Calculated properties

CdNiPd2 (space group Pmm2, No. 25) (in the unit cell of Pd2NiZn) was studied in DFT-LDA, where its density of states N(E) averaged over approximately EF ± 0.2 eV equals 0.891 states/eV per atom, its avg. Fermi velocity vF equals 2.801 10⁵ m/s, its spin polarisation of the electronic states near the Fermi level equals -22.53 % and its maximum atom-resolved spin moment equals 0.197 Bohr magnetons.

Within HSEsol, zinc blende aluminum antimonide is found to have a calculated band gap of 1.73 eV. Experimentally, AlSb (F-43m) has a band gap of 1.6 eV.

VO (vanadium monoxide) (space group Pm-3m, No. 221) (in the unit cell of NbO) was studied in WC, where its density of states N(E) averaged over approximately EF ± 0.2 eV equals 0.768 states/eV per atom, its spin polarisation of the electronic states near the Fermi level equals 29.76 % and its maximum atom-resolved spin moment equals 0.178 Bohr magnetons.

Within PET-OMat-S+D3(BJ) (machine-learned potential), BiSbTe3 (space group R3m, No. 160) is found to have a lowest q = 0 optical phonon frequency ν_opt (minus sign if imaginary) of 43.38 cm-1.

Within DFT (PBEsol), NbTiLaKO6 (space group F-43m, No. 216) is found to have a density of states N(E) averaged over approximately EF ± 0.2 eV of 0.211 states/eV per atom.

Within DFT-LDA, MoTaN (space group P4/nmm, No. 129) (-0.75% (110) biaxial strain) is found to have a density of states N(E) averaged over approximately EF ± 0.2 eV of 0.258 states/eV per atom.

Li2MnF6 (lithium hexafluoromanganate(IV)) (space group P42/mnm, No. 136) was studied in r2SCAN+rVV10, where its harmonic average of the effective mass of holes over crystal directions equals 5.504 m₀ and its maximum atom-resolved spin moment equals 2.782 Bohr magnetons.

Within r2SCAN meta-GGA, NiLaBN (space group P4/nmm, No. 129) (+2.4% (110) biaxial strain) is found to have an atomic volume of 13.4 Å³ per atom. Measurements on unstrained NiLaBN (P4/nmm) find a volume of 13.29 Å³/atom (diffraction).

AlGaIn2P4 (space group R3m, No. 160) was studied in TPSS, where its average electron effective mass equals 0.11 m₀.

Within DFT (PBE), MgHfO3 (magnesium hafnate) (space group Cmce, No. 64) is found to have a harmonic average of the effective mass of holes over crystal directions of 1.459 m₀.

Within RPBE, Mg2GeSiO6 (space group Cc, No. 9) (under +1.5% shear between [100] and [010]) is found to have a calculated minimum vertical band gap of 3.938 eV.

Within DFT (PBEsol), Al2CoRu (space group P4/mmm, No. 123) is found to have a density of states N(E) averaged over approximately EF ± 0.2 eV of 0.568 states/eV per atom and an avg. Fermi velocity vF of 3.799 10⁵ m/s.

A 2D sheet of CdBrI (under an in-plane biaxial strain of +1.6%) was studied in WC (remark: doubtful), where its IP equals 6.58 eV.

Au3Ir3Mn2 (space group P-4m2, No. 115) (in the unit cell of Mn2Co3Au3) was studied in LDA (VWN), where its net magnetization equals 0.88 μ_B/atom.

Within r2SCAN meta-GGA, Al3NPAs (space group P3m1) is found to have a shear modulus (VRH average) of 45.76 GPa, an isotropic Young's modulus in the Voigt–Reuss–Hill (VRH) scheme of 119.1 GPa, an elastic stiffness coefficient c11 of 152.8 GPa, an elastic stiffness coefficient c12 of 76.63 GPa, an elastic stiffness coefficient c13 of 53.59 GPa and an elastic stiffness coefficient c33 of 234.0 GPa.

Within DFT (PBE), beta-tin nitride (-3% [0001] uniaxial strain) is found to have a lattice constant a of 9.009 Å, a lattice parameter c of 3.367 Å, a crystallographic density Dx of 5.783 g cm⁻³, a ⟨dNN⟩ of 2.039 Å, a shortest N–neighbor distance in the first coordination shell of 2.037 Å and a d_max from N to its first coordination shell of 2.075 Å. In the lab, unstrained Sn3N4 (γ, spinel, Fd-3m) shows a density of 7.42 g/cm³.

Within PET-MAD-S 1.6+D3(BJ) (machine-learned potential), AlGaInN3 (space group P3m1, No. 156) is found to have an elastic stiffness coefficient c44 of 71.28 GPa, a Poisson's ratio (Hill) of 0.289, a Vickers hardness (empirical model) of 13.35 GPa, a vL (polycrystal) of 7.216 km/s, a transverse acoustic velocity vT in polycrystalline form of 3.933 km/s and a Debye temperature from elastic constants of 566.1 K.

Within DFT (PBEsol), AlInPSb (space group R3m, No. 160) (-2.4% (0001) biaxial strain) is found to have a lattice strain Δd/d0 of the (0001) planes of 1.585 %.

Within PBE+D3, InBAsSb (space group P3m1, No. 156) (remark: doubtful) is found to have a shear modulus (VRH average) of 37.99 GPa, an isotropic Young's modulus in the Voigt–Reuss–Hill (VRH) scheme of 95.69 GPa, an elastic stiffness coefficient c11 of 115.0 GPa, an elastic stiffness coefficient c12 of 39.97 GPa, an elastic stiffness coefficient c13 of 29.69 GPa and an elastic stiffness coefficient c33 of 174.3 GPa.

AgLuSe2 (space group P212121, No. 19) (+1.2% [100] uniaxial strain) was studied in DFT (PBEsol), where its calculated minimum vertical band gap equals 1.000 eV.

Within DFT (PBEsol), Mn2CoFe (space group Fm-3m, No. 225) (remark: doubtful) is found to have a density of states N(E) averaged over approximately EF ± 0.2 eV of 0.983 states/eV per atom, an avg. Fermi velocity vF of 2.533 10⁵ m/s, a spin polarisation of the electronic states near the Fermi level of 76.27 % and a maximum atom-resolved spin moment of 2.290 Bohr magnetons.

Within r2SCAN meta-GGA, wurtzite cadmium selenide is found to have a calculated band gap of 1.10 eV. In the lab, it shows a band gap of 1.73 eV (wurtzite).

willemite-II silicon nitride (-1% (001) biaxial strain) was studied in PBE0@PBE, where its calculated minimum vertical band gap equals 6.446 eV. When unstrained Si3N4 (c (cubic), Fd-3m) is measured, the band gap is 4.8 eV.

CdZn3O4 (space group Cm) (+2% uniaxial strain along [100], other dimensions held) was studied in PBE+D3(BJ), where its calculated minimum vertical band gap equals 0.429 eV. Experiment gives CdZn3O4 (alloy, P63mc) a band gap of 2.46 eV (film, near-band-edge luminescence).

Within PBE0@PBE, ordered Cd0.5Zn0.5S (space group P63mc, No. 186) (+2% biaxial (10-10) strain at constant perpendicular cell length) is found to have a calculated minimum vertical band gap of 2.981 eV.

AlAgCs2Br6 (space group Fm-3m, No. 225) was studied in DFT-LDA (remark: doubtful), where its harmonic average of the effective mass of holes over crystal directions equals 0.592 m₀.

ZrSi2N4 (space group R3m, No. 160) (+3.6% (0001) biaxial strain) was studied in PET-OMat-S (machine-learned potential), where its atomic volume equals 10.8 Å³ per atom.

wurtzite indium phosphide was studied in PW91, where its shear modulus (VRH average) equals 31.05 GPa, its isotropic Young's modulus in the Voigt–Reuss–Hill (VRH) scheme equals 79.55 GPa, its elastic stiffness coefficient c11 equals 105.1 GPa, its elastic stiffness coefficient c12 equals 42.93 GPa and its elastic stiffness coefficient c13 equals 32.27 GPa. In experiments on InP (F-43m), the shear modulus is 34 GPa and the Young's modulus is 95 GPa (polycrystal).

rock-salt GaN (space group Fm-3m) was studied in GFN1-xTB (tight binding), where its atomic volume equals 11.0 Å³ per atom. Measurements on GaN (P63mc) find a volume of 11.52 Å³/atom (diffraction).

Within PBE+U, Mn2Sr2Ba2O7 (space group P21/c, No. 14) is found to have a net magnetization of 0.00 μ_B/atom.

SnZrBa2O6 (space group P4/mmm, No. 123) (+1.5% [001] uniaxial strain) was studied in rigid-ion Morse (force field), where its atomic volume equals 14.6 Å³ per atom.

InSbSTe2 (space group R3m, No. 160) was studied in PBEsol+D3(BJ), where its atomic volume equals 26.2 Å³ per atom.